According to DFT-r2SCAN, tetragonal ordered In$_{0.5}$Al$_{1.5}$NAs (P$\bar{4}$m2, No. 115) has a V/N of 16 Å^3/atom. At the DFT-PBEsol level, gold (Au) shows a V/N of 17 Å^3/atom. Experiment gives it a volume of 16.96 Å³/atom (diffraction). According to PET-OMAD-S (machine-learned potential), rhombohedral Mg-In compound Mg$_3$In$_2$ (R$\bar{3}$m, No. 166) has a V/N of 23 Å^3/atom. At the PET-OMat-S (machine-learned potential) level, zinc-blende CdTe (F-43m) shows a V/N of 36 Å^3/atom. When CdTe (F-43m) is measured, the volume is 34.01 Å³/atom (diffraction). According to MACE-MPA-0 (machine-learned potential), rhombohedral ordered Ga$_{0.5}$Al$_{0.5}$N (R3m, No. 160) has a V/N of 11 Å^3/atom. At the DFT-PBE level, diamond (carbon) (at 4 gigapascals) shows a V/N of 6 Å^3/atom. Experimentally, C (Fd-3m) at ambient pressure has a volume of 5.67 Å³/atom (313 K, diffraction). According to DFT-r2SCAN, rutile-type silica has a V/N of 8 Å^3/atom. Measurements on it find a volume of 7.77 Å³/atom (300 K, diffraction). According to LAK, trigonal magnesium antimonide (Mg$_3$Sb$_2$) (P$\bar{3}$m1, No. 164) has a V/N of 27 Å^3/atom. When it is measured, the volume is 26.18 Å³/atom (diffraction). At the AM05 level, ZrSnS4 (I-4) shows a V/N of 30 Å^3/atom. At the DFT (LDA) level, cubic sodium (Na) (Im$\bar{3}$m, No. 229) (at 8 gigapascals) shows a V/N of 22 Å^3/atom. In experiments on Na (Im-3m) at ambient pressure, the volume is 37.98 Å³/atom (78 K, diffraction). According to RPBE+D3, tetragonal MgZn$_2$O$_3$ (magnesium zinc oxide) (I$\bar{4}$m2, No. 119) (uniaxial [001] strain of +4.5%) has a V/N of 12 Å^3/atom. According to MACE-MPA-0+D3(BJ) (machine-learned potential), magnesite (magnesium carbonate) has a V/N of 9 Å^3/atom. When MgCO3 (R-3c) is measured, the volume is 9.32 Å³/atom (diffraction). At the PET-OMAD-S (machine-learned potential) level, orthorhombic barium monosilicide (BaSi) (Cmcm, No. 63) shows a V/N of 30 Å^3/atom. In experiments on it, the volume is 30.97 Å³/atom (diffraction). According to PET-OMat-S (machine-learned potential), rhombohedral magnesium silicon nitride (MgSiN$_2$) (R$\bar{3}$m, No. 166) has a V/N of 9 Å^3/atom. At the DFT-PBE level, rock-salt yttrium antimonide (Fm$\bar{3}$m, No. 225) shows a V/N of 30 Å^3/atom. As measured, YSb (Fm-3m) has a volume of 29.28 Å³/atom (diffraction). According to PET-OMAD-S (machine-learned potential), cubic Ag-Cu-Al compound AgCuAl (F$\bar{4}$3m, No. 216) has a V/N of 17 Å^3/atom.